Simulation summary

[HSE06@PBE] CdZn5S5Se (P3m1), biaxially strained by +2% in the (11-20) plane: computed smallest direct gap = 1.942 eV
[HSE06@PBE] KNaGeF6 (F-43m), -0.5% biaxial strain in the (001) plane: computed smallest direct gap = 8.061 eV
[DFT (PBEsol)] AgYO2 (P6_3/mmc), biaxially strained by -0.5% in the (11-20) plane: lowest optical phonon at the zone centre (negative if imaginary) = 27.14 cm⁻¹, mean electronic relative permittivity = 5.129, long-wavelength refractive index (mean over directions) = 2.265
[DFT (PBEsol)] RbPbI3 (Cmcm): lowest optical phonon at the zone centre (negative if imaginary) = 19.33 cm⁻¹, mean electronic relative permittivity = 5.192, long-wavelength refractive index (mean over directions) = 2.279; vs experimental value: RbPbI3 (Pnma): electronic permittivity = 4.82 (film, refractive index from interference)
[DFT (PBE)] ordered Cd0.2Zn0.8Se (I-4m2), biaxially strained by -1.2% in the (001) plane: lattice constant a = 4.062 Å, lattice constant c = 29.70 Å, density = 5.210 g/cm³, mean distance to the nearest neighbour = 2.499 Å, shortest distance from Cd to its first shell of neighbours = 2.655 Å, longest distance from Cd to its first shell of neighbours = 2.655 Å
[r2SCAN+D3(BJ)-ATM] CdCl2 (R-3m): static permittivity = 6
[MACE-MPA-0 (machine-learned potential)] klockmannite CuSe, biaxially strained by -0.75% in the (0001) plane: volume = 20 Å³/atom; vs experimental value: unstrained CuSe (P63/mmc): volume = 19.31 Å³/atom (diffraction)
[DFT (PBEsol)] ordered Sn0.5Si0.5O2 (Cmmm), biaxially strained by +1% in the (001) plane, cell otherwise fixed (remark: without LO-TO splitting): top optical phonon = 799 cm-1
[DFT (PBE)] Sb2S2Te (I4/mmm): volume = 26 Å³/atom
[AM05] HfVCSi (R3m): computed band gap = 0.0 eV
[PET-OMat-S+D3(BJ) (machine-learned potential)] Ga2TeSe (R3m): volume = 27 Å³/atom
[PET-OMat-S (machine-learned potential)] rock-salt LaN (Fm-3m): volume = 19 Å³/atom; vs experimental value: volume = 18.50 Å³/atom (diffraction)